Simulation summary

SnGeSeTe [Pm]
functional: LDA
volume: 26.8 Å³/atom

orthorhombic silicon(IV) sulfide [#72]
functional: DD-PBE0
calculated smallest direct gap: 5.459 eV

AuAgSb4 [P2/m]
functional: PBEsol
density: 8.999 g/cm³
mean distance to the nearest neighbour: 2.809 Å
lattice constant a: 5.032 Å
lattice constant b: 4.054 Å
lattice constant c: 7.162 Å
β of the conventional cell: 90.61 °

hexagonal W₂AlC [#194]
functional: r2SCAN
energy of formation: 0.01 eV/atom

rhombohedral Cd₃BeS₂Se₂ [#160]
functional: PBEsol
hole mass (harmonic mean over directions): 0.309 m_e
shear modulus (Hill average): 18.81 GPa
Young's modulus (Hill average): 51.09 GPa
elastic constant C11: 82.99 GPa
elastic constant C12: 43.71 GPa

hexagonal diindium monoxide (In₂O) [#186], at the lattice parameters of Sc₂O
functional: PBEsol
density of states within about 0.2 eV of the Fermi level: 0.309 states/eV per atom

tetragonal Cu₂CoHfSe₄ [#121]
functional: PBEsol
volume: 21.6 Å³/atom

AlN [Fm-3m], +0.5% biaxial strain in the (001) plane
functional: PET-OMat-S (machine-learned potential)
volume: 8.5 Å³/atom
expt.: unstrained AlN (P63mc): volume 10.43 Å³/atom (diffraction)

tetragonal BaSrF₄ [#123], (1,1) superlattice
functional: HLE17
remark: doubtful
hole mass (harmonic mean over directions): 3.832 m_e

tetragonal copper tetraiodomercurate (Cu₂HgI₄) [#111]
functional: LDA
energy of formation: -0.50 eV/atom

Sn5Ge2Si3 [Imm2]
functional: LDA
density of states within about 0.2 eV of the Fermi level: 0.123 states/eV per atom

orthorhombic diindium sulfide (In₂S) [#63]
functional: optB86b-vdW
remark: doubtful: it includes the strain energy of another functional's geometry
energy of formation: -0.39 eV/atom

tetragonal RbMg₄P₂Bi [#123]
functional: PBEsol
volume: 26.9 Å³/atom

tetragonal ScInAl₂N₄ [#115]
functional: PET-OMat-S (machine-learned potential)
energy of formation: -1.05 eV/atom

rhombohedral Ge₅SiN₈ [#166]
functional: GLLB-SC
remark: doubtful
hole mass (harmonic mean over directions): 1.105 m_e

monoclinic CoNiAl₂ [#8]
functional: rev-vdW-DF2
remark: doubtful: it includes the strain energy of another functional's geometry
energy of formation: -0.52 eV/atom

orthorhombic copper(II) metasilicate (CuSiO₃) [#51], +3% axial strain along [010] at fixed cross-section
functional: r2SCAN+rVV10
remark: not the ground state
largest spin moment on one atom: 0.696 μB

orthorhombic TiCuGaAl [#47], at the lattice parameters of HfCuGaAl
functional: LDA
density of states within about 0.2 eV of the Fermi level: 0.471 states/eV per atom
mean Fermi velocity: 4.448 10⁵ m/s

Sc2PdCuAl4 [Amm2], on the lattice of Y2PdCuAl4
functional: HSE06
density of states within about 0.2 eV of the Fermi level: 0.252 states/eV per atom

orthorhombic Ba₂MgInZn₂Ga₄ [#21], (001) in-plane biaxial strain of -0.5%
functional: r2SCAN+rVV10+SOC
energy relative to the unstrained cell: 0.387 meV/atom
mean in-plane stress, positive in tension: -0.542 GPa

triclinic ScBi₂SbS₆ [#1], [001] axis strained uniaxially by +1.2%
functional: PBEsol
static permittivity: 34.5

tetragonal CaScAs [#129]
functional: LAK
density of states within about 0.2 eV of the Fermi level: 0.477 states/eV per atom

tetragonal La₂PSe [#123]
functional: PET-OMat-S (machine-learned potential)
volume: 28.0 Å³/atom

hexagonal aluminium diboride (AlB₂) [#191]
functional: HSE06
volume: 8.4 Å³/atom